Simulation summary

Crystal	Space group	System	Theory	Remark	Result	measured
Hg2STe	No. 115	-	r2SCAN meta-GGA	-	a-axis lattice constant 4.433 Å; cell length c 6.224 Å; volumetric mass density 7.613 g/cm^3; nearest-neighbor distance averaged over all atoms 2.663 Å; minimum distance from S to its nearest neighbors 2.614 Å; maximum distance from S to its first-shell neighbors 2.614 Å	-
KLi3GeO4	No. 2	-0.5% biaxial strain in the (001) plane	GGA-PBEsol	-	strain energy 0.369 meV per atom; average in-plane stress (σxx + σyy)/2 (tensile > 0) -0.665 GPa	-
In2Au3Sb5	No. 160	-	GGA-PBE	-	DOS near EF (about ±0.2 eV) 0.635 states/eV per atom	-
In3As2Sb	Cm	-	HSE06 hybrid DFT	doubtful: the step to a band edge, which was taken from another method's bands, may not hold here	calculated bandgap 0.0 eV	-
Na2CaSiO4	I-42m	-	r2SCAN+rVV10	-	orientationally averaged effective hole mass (harmonic average) 3.960 m₀	-
GaTe	-	sheet, on the lattice of GaSe	HSE06 hybrid DFT	-	conduction band minimum below the vacuum level 3.3 eV	-
2H-WSSe	-	-	PBE+D3(BJ)	-	low-frequency dielectric constant 13	-
In2AlGaO6	No. 146	-	GGA-PBEsol	-	calculated minimum direct energy gap 1.906 eV	-
LiPt	No. 198	-	r2SCAN meta-GGA	-	ΔEf -0.4 eV atom⁻¹	-
TaNbN	No. 8	+4.5% biaxial strain in the (001) plane	GGA-PBEsol	-	a-axis lattice constant 5.497 Å; length of lattice vector b 9.522 Å; cell length c 4.756 Å; volumetric mass density 11.52 g/cm^3; nearest-neighbor distance averaged over all atoms 2.177 Å; minimum distance from Nb to its nearest neighbors 2.186 Å	-
Fe4Co3Ni	No. 65	-1.5% uniaxial strain along [010]	GGA-PBEsol	-	DOS near EF (about ±0.2 eV) 0.975 states/eV per atom; DOS spin polarization near EF -69.17 %; largest atomic spin magnetic moment 2.809 μ_B	-
Mg4CePtAg2	No. 166	-	PET-OMat-S (machine-learned potential)	-	lowest zone-center optical phonon frequency (negative if imaginary) 15.93 1/cm	-
fluorite-type barium dichloride	-	+1.5% uniaxial strain along [001]	DFT-LDA	-	orientationally averaged effective hole mass (harmonic average) 1.043 m₀; strain energy 0.880 meV per atom; uniaxial stress (tension positive) 0.660 GPa	-
Si4GeC3	P-43m	-2% biaxial strain in the (001) plane	GGA-PBE	-	volumetric mass density 3.662 g/cm^3; nearest-neighbor distance averaged over all atoms 1.986 Å; minimum distance from C to its nearest neighbors 1.954 Å; maximum distance from C to its first-shell neighbors 1.964 Å; strain along the (001) plane normal 1.428 %	-
NbWCo6	No. 187	-	MACE-MPA-0 (machine-learned potential)	-	lowest zone-center optical phonon frequency (negative if imaginary) 107.1 1/cm	-
hexagonal diamond (carbon)	-	-4.5% biaxial strain in the (10-10) plane, other dimensions held	AIREBO (force field)	-	strain energy 110.7 meV per atom; average in-plane stress (σxx + σyy)/2 (tensile > 0) -78.33 GPa	-
TaZn3	No. 221	-	DFT-LDA	-	DOS near EF (about ±0.2 eV) 0.323 states/eV per atom; average Fermi velocity 5.828 10⁵ m/s	-
MgB2TiO6	No. 148	-	HSE03	-	calculated minimum direct energy gap 4.435 eV	-
Ge3Hf3N8	No. 174	at 10 GPa	GGA-PBE	-	mean atomic volume 14 Å^3/atom	-
CaZn3O4	Amm2	-	RPBE	-	highest Γ-point phonon frequency of the simulation cell 520.9 1/cm; energy difference ΔE with respect to the I-42m ordered configuration 36.26 meV per atom	-
PtPdS4	-	sheet, -1.5% biaxial strain in its plane	GGA-PBE	-	ionisation energy 6.3 eV	-
In3GaPAs3	Pmm2	-	GGA-PBEsol	-	ΔEf -0.2 eV atom⁻¹	-
L1₁-ordered PtCu	-	+2% uniaxial strain along [0001]	r2SCAN meta-GGA	-	DOS near EF (about ±0.2 eV) 0.392 states/eV per atom; average Fermi velocity 8.146 10⁵ m/s	-
Cu3Pt	Pm-3m	-	GGA-PBEsol	-	DOS near EF (about ±0.2 eV) 0.436 states/eV per atom	-
CaSiN2 (calcium silicon nitride)	No. 187	-	rev-vdW-DF2	-	DOS near EF (about ±0.2 eV) 0.777 states/eV per atom; average Fermi velocity 3.100 10⁵ m/s	-
wurtzite InN	P63mc	-3.6% biaxial strain in the (11-20) plane	GFN1-xTB (tight binding)	-	mean atomic volume 17 Å^3/atom	unstrained InN (P63mc): volume = 15.39 Å³/atom (diffraction)
CoPtCu	No. 156	+4.5% biaxial strain in the (0001) plane	GGA-PBE	-	mean atomic volume 14 Å^3/atom	-
monoclinic lithium metaborate	-	-	r2SCAN meta-GGA	doubtful	orientationally averaged effective hole mass (harmonic average) 2.190 m₀	-
Mn2SeTe	No. 187	-0.8% biaxial strain in the (0001) plane	GGA-PBE	doubtful	DOS near EF (about ±0.2 eV) 0.102 states/eV per atom	-
Y2O3 (yttrium sesquioxide)	No. 160	-	optB88-vdW	-	calculated bandgap 3.1 eV	Y2O3 (Ia-3): band gap = 5.6 eV (approximate)
Sn2S3Se	No. 44	+2.4% uniaxial strain along [100], other dimensions held	r2SCAN meta-GGA	-	average electron effective mass 0.42 m₀	-
Ag2CuSn	No. 11	+1% biaxial strain in the (001) plane	r2SCAN meta-GGA	-	DOS near EF (about ±0.2 eV) 0.244 states/eV per atom; strain energy 0.799 meV per atom; average in-plane stress (σxx + σyy)/2 (tensile > 0) 0.727 GPa	-